vdW-DF-cx run on trigonal Cr2N (P-31m, #162) finished: volume = 9.4 Å³/atom [expt.: volume 9.97 Å³/atom (diffraction)]
vdW-DF2 run on hexagonal Sc5Si3 (P6_3/mcm, #193) finished: volume = 20.4 Å³/atom
MACE-MPA-0 (a learned potential that was trained on PBE), at its own relaxed structure and not DFT's run on NaCl-type ThN finished: volume = 17.4 Å³/atom [expt.: volume 17.07 Å³/atom (diffraction)]
DFT-PBEsol run on Nb2CAs MAX phase finished: volume = 14.0 Å³/atom